Computed values

Formula & Symmetry & System & experimental value & Theory & Result \\
\hline
NbVO4 & I-4m2, #119 & spins alternating (101) planes & - & PBE+rVV10L & maximum atom-resolved spin moment 1.541 μ_B \\
LaBiFe2O6 & R3 & -1.6% biaxial strain in the (0001) plane & - & DFT-HSE06 & maximum atom-resolved spin moment 4.027 μ_B \\
Cr2Ti4K2O13 & C2/m, #12 & - & - & DFT-r2SCAN & maximum atom-resolved spin moment 2.210 μ_B \\
MnFeBiSrO6 & R3, #146 & - & - & PBE+U & maximum atom-resolved spin moment 4.274 μ_B \\
nickel(II) orthosilicate spinel & - & +2.4% biaxial strain in the (111) plane & unstrained Ni2SiO4 (Pnma): ordered moment = 2.03 μB (for Ni, 2 K, neutron powder diffraction) & DFT-PBEsol & maximum atom-resolved spin moment 1.559 μ_B; ⟨σ∥⟩ (tension positive) 7.716 GPa \\
BiMn2Cl & P-6m2, #187 & - & - & r2SCAN+rVV10 & maximum atom-resolved spin moment 4.262 μ_B \\
MnCdO2 & R-3m, #166 & -2.4% biaxial strain in the (0001) plane & - & DFT-r2SCAN & maximum atom-resolved spin moment 4.491 μ_B \\
FeBiZn3O6 & Cm, #8 & - & - & DFT-r2SCAN & maximum atom-resolved spin moment 4.000 μ_B \\